CuTi [#166] by DFT-PBEsol -> ΔEf 0.11 eV per atom; vs experimental value: CuTi (P4/nmm): formation enthalpy = -22.25 kJ/mol (calorimetry)
F7HfInNi [#63] by PBE+U -> ΔEf -3.17 eV per atom
Na4NCl [P-6m2] by vdW-DF (remark: doubtful: it includes the strain energy of another functional's geometry) -> ΔEf -0.48 eV per atom
Ge2NbO6Zr [#38] by DFT-PBE -> ΔEf -2.07 eV per atom
HfO2 [#29] by DFT-r2SCAN -> ΔEf -3.78 eV per atom; vs experimental value: HfO2 (phase not stated): formation enthalpy = -271.5 kcal/mol (298 K)
HfO6PbSrZr [#160] by WC (remark: doubtful: it includes the strain energy of another functional's geometry) -> ΔEf -2.96 eV per atom
AlB2-type MgB2 [P6/mmm] by DFT-r2SCAN -> ΔEf -0.18 eV per atom; vs experimental value: formation enthalpy = -51.5 kJ/mol (calorimetry)
In2O2Te [#139] by DFT-PBE -> ΔEf -0.86 eV per atom
alpha-BiI [C2/m], started as C2/m (form 2) by r2SCAN+D3(BJ) (remark: doubtful: it includes the strain energy of another functional's geometry) -> ΔEf -0.51 eV per atom
As3Ge5 [#221] by DFT-PBE -> ΔEf 0.15 eV per atom
AsCo6P3Sc [#187] by SCAN (remark: doubtful: it includes the strain energy of another functional's geometry) -> ΔEf -0.62 eV per atom
KLiO2 [#194] by DFT (LDA) (remark: doubtful: it includes the strain energy of another functional's geometry) -> ΔEf -1.27 eV per atom
SbNbO4 [P21/c] by DFT-PBEsol -> ΔEf -2.20 eV per atom
LaNaO6Zr2 [#51], Pmma ordering, 33% unlike pairs by LAK (remark: doubtful: it includes the strain energy of another functional's geometry) -> ΔEf -3.57 eV per atom
NaThCuS3 [Cmcm] by DFT-r2SCAN -> ΔEf -1.62 eV per atom
HfN2SSe [#119] by DFT-PBEsol (remark: doubtful) -> ΔEf -0.16 eV per atom
RuSi [#62] by PET-OMAD-S (machine-learned potential) -> ΔEf -0.65 eV per atom; vs experimental value: RuSi (phase not stated): formation enthalpy = -84.5 kJ/mol (298 K)
Ge2SSe [#31] by DFT (LDA) -> ΔEf -0.38 eV per atom
Ag2NiSn [#216] by MACE-MPA-0 (machine-learned potential) -> ΔEf 0.05 eV per atom
orthorhombic BaO3Ti by MACE-MPA-0 (machine-learned potential) -> ΔEf -3.23 eV per atom; vs experimental value: BaO3Ti (P4mm): formation enthalpy = -397.6 kcal/mol (298 K)
YPt2PbP [P4/nmm] by DFT-PBEsol -> ΔEf -0.65 eV per atom
B2 PdZn by SevenNet-l3i5 (machine-learned potential) -> ΔEf -0.56 eV per atom
GaInO6Sc2 [#146] by DFT-PBE (remark: doubtful: it includes the strain energy of another functional's geometry) -> ΔEf -2.58 eV per atom
Sr2HfTiO6 [P4/mmm] by DFT (LDA) (remark: doubtful: it includes the strain energy of another functional's geometry) -> ΔEf -3.63 eV per atom